Computed values

formula & symmetry & case & theory & result & experiment \\
\hline
KAu2PSe4 & I222, no. 23 & - & r2SCAN+D3(BJ) & calculated Eg^dir 1.562 eV & - \\
SnB2TiSe6 & R-3, no. 148 & - & DFT-PBEsol & calculated Eg^dir 0.284 eV & - \\
ordered In0.25Al0.75As0.25Sb0.75 & Amm2, no. 38 & - & WC & calculated Eg^dir 0.291 eV & - \\
Ba6HfO8 & Fm-3m, no. 225 & - & HSEsol & calculated Eg^dir 3.763 eV & - \\
LiO & P42/mnm, no. 136 & at 5 GPa & DFT-PBEsol & calculated Eg^dir 3.446 eV & LiO (P63/mmc) at ambient pressure: optical gap 3.0 eV (powder, 295 K, UV/Vis diffuse reflectance) \\
Li2GaScO4 & I-4, no. 82 & on the lattice of Li2GaAlO4 & HSEsol & calculated Eg^dir 6.583 eV & - \\
Rb2K3AgO2Te & Pmm2, no. 25 & +2% biaxial strain in the (100) plane & PBEsol+D3(BJ) & calculated Eg^dir 1.428 eV & - \\
Al6P2AsSb3 & P3m1 & - & HISS & calculated Eg^dir 1.265 eV & - \\
NaH & P63/mmc, no. 194 & - & DFT-r2SCAN & calculated Eg^dir 3.270 eV & - \\
anatase HfO2 & I41/amd & - & DFT-HSE06 & calculated Eg^dir 6.373 eV & HfO2 (monoclinic, P21/c): smallest direct gap 5.61 eV (powder, 300 K, diffuse reflectance) \\
CsBrF2 & Pnnm & - & DFT-HSE06 & calculated Eg^dir 5.271 eV & - \\
ordered Ga0.4Al0.6As & Cm, no. 8 & -1.6% uniaxial strain along [100] & DFT-HSE06 & calculated Eg^dir 2.124 eV; ΔE vs. the undeformed cell 2.474 meV atom⁻¹; uniaxial normal stress (compression negative) -2.161 GPa & - \\
Rb3NbSeTe3 & R3m, no. 160 & -2.4% biaxial strain in the (0001) plane & DFT-r2SCAN & calculated Eg^dir 1.437 eV & - \\
SrMgO2 & P3121, no. 152 & on the lattice of BaMgO2 & DFT-HSE06 & calculated Eg^dir 4.433 eV & - \\
ordered Cd0.25Zn0.75Te & P-4m2, no. 115 & -1.6% biaxial strain in the (001) plane & DFT-HSE06 & calculated Eg^dir 2.001 eV & - \\
AuBGeO4 & I-4 & on the lattice of AgBGeO4 & MS2 & calculated Eg^dir 0.988 eV & - \\
SiP & C2/m, no. 12 & - & rVV10 & calculated Eg^dir 1.076 eV & SiP (Cmc21): band gap 1.71 eV \\
Ge2Si & I-4m2, no. 119 & - & DFT (LDA) & calculated Eg^dir 0.440 eV & - \\
BiRhI6 & C2, no. 5 & -2.25% uniaxial strain along [100], other dimensions held & DFT (LDA) & calculated Eg^dir 1.146 eV & - \\
CsLiAuBi & Ama2 & - & GW (G0W0@r2SCAN) & calculated Eg^dir 0.746 eV & - \\
MgScNO & P4/mmm, no. 123 & +1.2% uniaxial strain along [001] & DFT-HSE06 & calculated Eg^dir 1.972 eV & - \\
alpha-B & R-3m, no. 166 & -1.5% uniaxial strain along [11-20] & rMS-RPBEl & calculated Eg^dir 1.792 eV & B (amorphous): smallest direct gap 2.08 eV (298 K, onset of direct absorption, tentative assignment, 0.37 um film, optical absorption) \\
RuGa2 & Fddd & -2% biaxial strain in the (100) plane & DFT-HSE06 & calculated Eg^dir 1.596 eV; ΔE vs. the undeformed cell 14.49 meV atom⁻¹; mean biaxial stress (tension positive) -8.613 GPa & - \\
LuNbO4 & Cmc21 & - & r2SCAN+rVV10 & calculated Eg^dir 3.609 eV & - \\